Computed values

| Crystal | Functional | V/N [Å3/atom] | measured |
|---|---|---|---|
| hexagonal Gd2O3 | r2SCAN | 14.2 | Gd2O3 (Ia-3): volume = 15.70 Å³/atom (diffraction) |